Relaxed structures from a DFT study of interstitial Al in ZnTe (F-43m)

They can include metastable forms and reference structures, such as a clean host or a free molecule. Learned potentials proposed many of the starting structures, and made any amorphous part.

A periodic cell (AlTe27Zn27, charge +1), relaxed in r2SCAN+rVV10:
55
Lattice="9.1221 0 -9.1221 0 9.1221 -9.1221 9.1221 9.1221 0" pbc="T T T"
Te 13.696 13.69 -16.77
Te 10.629 10.657 -16.71
Te 16.718 16.739 -16.716
Zn 12.127 9.118 -15.213
Te 10.633 7.614 -13.663
Te 13.675 10.598 -13.669
Te 7.587 10.657 -13.665
Al 13.667 13.653 -13.678
Te 16.77 13.682 -13.697
Te 13.669 16.792 -13.677
Te 10.578 13.694 -13.646
Zn 12.158 6.098 -12.153
Zn 9.098 9.13 -12.171
Zn 9.136 3.04 -12.129
Zn 6.102 6.129 -12.112
Zn 15.221 9.116 -12.12
Zn 12.075 12.103 -12.07
Te 10.632 4.584 -10.628
Te 7.6 7.62 -10.62
Te 13.665 7.615 -10.632
Te 10.585 10.601 -10.588
Te 4.553 10.654 -10.631
Te 16.713 10.659 -10.625
Te 7.583 13.687 -10.637
Te 13.641 13.684 -10.567
Te 10.626 16.74 -10.622
Zn 9.111 0.027 -9.106
Zn 6.087 3.042 -9.082
Zn 12.134 3.04 -9.128
Zn 2.994 6.126 -9.064
Zn 9.107 6.084 -9.111
Zn 6.049 9.13 -9.12
Zn 12.175 9.137 -9.098
Zn 9.113 12.205 -9.108
Te 7.59 4.584 -7.585
Te 4.556 7.614 -7.585
Te 10.607 7.634 -7.612
Te 7.636 10.601 -7.636
Te 13.667 10.657 -7.584
Te 10.637 13.685 -7.577
Zn 6.097 0.048 -6.094
Zn 9.092 3.044 -6.081
Zn 3.039 3.062 -6.055
Zn 0.027 6.125 -6.098
Zn 6.065 6.099 -6.059
Zn 12.106 6.147 -6.12
Zn 6.15 12.101 -6.149
Zn 9.122 9.137 -6.043
Te 7.588 7.614 -4.551
Te 4.55 4.575 -4.546
Te 10.635 10.657 -4.549
Zn 3.006 0.045 -3.003
Zn 6.062 3.061 -3.033
Zn 9.072 6.129 -2.991
Zn 6.105 6.129 -0.027
